Calculated properties

1. monoclinic ordered Sn0.25Si0.75 (No. 10): DFT-LDA average volume per atom 22.8 Å³ per atom
2. NbVP (P-62m): DFT (PBEsol) average volume per atom 13.6 Å³ per atom
3. tetragonal HfPdZnSi2 (No. 119): WC density of states within about 0.2 eV of the Fermi energy 0.280 states/eV per atom
4. V3S2 (I4/mmm), at 1.5 GPa: r²SCAN+D3(BJ) (remark: without LO-TO splitting) highest-frequency Γ mode without LO–TO splitting 418 cm-1
5. tetragonal europium dicarbide (EuC2) (No. 139): HSE06 hybrid DFT average volume per atom 18.3 Å³ per atom; vs experiment: EuC2 (C2/c): volume = 18.70 Å³/atom (298 K, diffraction)
6. rhombohedral Ge9C (No. 160), keeping the Si9C lattice: r²SCAN+rVV10+SOC density of states within about 0.2 eV of the Fermi energy 0.055 states/eV per atom
7. trigonal B3As2Sb (No. 156), (10-10)-plane biaxial strain: -1.5%: B3PW91 calculated bandgap energy 1.69 eV
8. cubic LiYPtSi (No. 216): DFT-LDA electron band mass 0.53 m_0
9. trigonal Mg5HgSe4Te2 (No. 156): DFT (PBEsol) average volume per atom 28.8 Å³ per atom
10. trigonal ordered LiBa0.5Sr0.5P (No. 164): rSCAN calculated minimum direct energy gap 1.492 eV
11. orthorhombic ordered BaS0.2Se0.8 (No. 71), uniaxially strained by +1.6% along [010]: DFT (PBEsol) calculated minimum direct energy gap 2.003 eV
12. monoclinic SrC2N2Se2 (No. 15): DFT (PBEsol) lowest optical-branch frequency at the BZ center (negative for an imaginary mode) 19.97 cm-1, ε_∞ (isotropic average) 3.904, zero-frequency electronic refractive index (directional average) 1.976
13. Cu2ScInW4O16 (C2): DFT (PBEsol) enthalpy of formation -2.07 eV per atom
14. rhombohedral CoPt2NiSi2 (No. 160), (0001)-plane biaxial strain: +1.5%: DFT-LDA average volume per atom 13.3 Å³ per atom
15. monoclinic elemental silicon (Si) (No. 12), at 2 GPa: r2SCAN meta-GGA cell parameter a 13.71 angstrom, lattice parameter b 3.819 angstrom, c-axis length 6.295 angstrom, volumetric mass density 2.280 g/cc, average distance from each atom to its closest neighbor 2.323 angstrom, shortest center-to-vertex distance in the Si coordination polyhedron 2.303 angstrom; vs experiment: Si (diamond, Fd-3m) at ambient pressure: density = 2.329 g/cm³ (300 K)
16. orthorhombic TaNbMo (No. 74), keeping the ZrNbMo lattice: DFT (PBEsol) bulk resistivity at room temperature 20.5 μΩ cm
17. tetragonal TaCu2 (No. 139): SevenNet-0 (machine-learned potential) (remark: doubtful: it relaxed to a cell whose proportions differ from the given one's by over 8%) lowest optical-branch frequency at the BZ center (negative for an imaginary mode) 115.5 cm-1
18. rhombohedral La5C (No. 166): DFT-LDA density of states within about 0.2 eV of the Fermi energy 1.094 states/eV per atom
19. Pb2AlTaO6 (Fm-3m): OFR2 average volume per atom 12.0 Å³ per atom
20. Zn2Sn2GeO8 (C2): r²SCAN+D3(BJ)-ATM electron band mass 0.26 m_0
21. YAuAgMg (F-43m): WC enthalpy of formation -0.60 eV per atom
22. CdS (R3m), +1.5% biaxial strain in the (0001) plane: r2SCAN meta-GGA average volume per atom 25.8 Å³ per atom; vs experiment: unstrained CdS (F-43m): volume = 24.81 Å³/atom (diffraction)
23. rhombohedral La2Rh3Ni (No. 166): HISS+SOC calculated bandgap energy 0.00 eV
24. rhombohedral In5Al2As4P3 (No. 160): SevenNet-l3i5 (machine-learned potential) elastic tensor component C44 24.41 GPa, polycrystalline Poisson's ratio ν (Hill average) 0.284, hardness (Vickers, empirical estimate) 4.344 GPa, polycrystalline longitudinal sound velocity 4.567 km/s, transverse elastic wave velocity in the polycrystal 2.507 km/s, Debye temperature derived from elastic moduli 279.3 K
25. tetragonal CsRbGeBr4 (No. 107): DFT (PBEsol) (remark: doubtful: two programs disagree under PBEsol) ε_s 29.9
26. cubic ZrRhAs (No. 216): DFT (PBEsol) electron band mass 0.31 m_0
27. cubic VCoSi (No. 216): DFT-LDA electron band mass 0.32 m_0
28. gamma-Sr2GeSe4, (001)-plane biaxial strain: -2.25%: GAM ε_∞ (isotropic average) 5.888, zero-frequency electronic refractive index (directional average) 2.427
29. tetragonal ordered TiTa0.5Nb0.5C2 (No. 99): DFT (PBEsol) bulk modulus B 299 GPa
30. tetragonal HfTiMoAu (No. 99): MACE-MPA-0 (machine-learned potential) arithmetic mean of the Voigt and Reuss shear moduli 56.55 GPa, Hill-averaged Young's modulus 150.0 GPa, elastic tensor component C11 254.1 GPa, elastic tensor component C12 104.2 GPa, elastic tensor component C13 108.6 GPa, elastic tensor component C33 170.5 GPa
31. monoclinic PtBr2ClI (No. 12): rVV10 volumetric mass density 6.225 g/cc, average distance from each atom to its closest neighbor 2.549 angstrom, cell parameter a 11.15 angstrom, lattice parameter b 7.735 angstrom, c-axis length 8.463 angstrom, angle between the a and c axes of the conventional cell 130.9 degrees
32. monoclinic ordered Cs0.2Rb0.2Li0.6Br (No. 8): DFT (PBEsol) (remark: without LO-TO splitting) highest-frequency Γ mode without LO–TO splitting 345 cm-1